Formula  Space group  lab value  Theory  Computed VBM–CBM gap [eV]
orthorhombic HfONH  Pnma, orthorhombic  -  r2SCAN  3.41
monoclinic MgH2SO4F2  P21/m, monoclinic  -  HSE06+D3  8.24
tetragonal zinc fluoride (ZnF2)  P42/nmc, tetragonal  ZnF2 (P42/mnm): band gap 7.0 eV  HSE06  6.20
hexagonal potassium arsenide (K3As)  P6/mmm, hexagonal  -  HSE06  0.15
ZrMnSb  F-43m  -  r2SCAN  0.00
monoclinic YMoBO6  P21, monoclinic  -  HSE06  4.69
Mn4Nb2O13  C2/m  -  HSE06  1.47
rhombohedral ordered LaGa0.5Al0.5O3  R-3, rhombohedral  -  HSE06  5.76
tetragonal HfZr2O6  P42/nmc, tetragonal  -  evGW0  6.37
hexagonal WBe4C3  P63/mmc, hexagonal  -  r2SCAN+rVV10  0.70
monoclinic LiBiO2  C2/c, monoclinic  -  HSE06  2.31
tetragonal Lu2HO2F  P42mc, tetragonal  -  HSE06  5.72
orthorhombic cesium cadmium bromide (CsCdBr3)  Imma, orthorhombic  CsCdBr3 (P63/mmc): optical gap 4.1 eV (experimental value quoted from earlier work)  DD-r2SCANH with spin-orbit coupling  3.06
rhombohedral Li7N2F  R3m, rhombohedral  -  HSE06  1.61
cubic calcium hexaboride (CaB6)  Pm-3m, cubic  band gap 1.15 eV (cubic hexaboride, single crystal, ARPES combined with RIXS and x-ray absorption)  r2SCAN  0.00
rhombohedral ordered Mg0.4Cd0.6S  R3m, rhombohedral  -  HSE06  2.66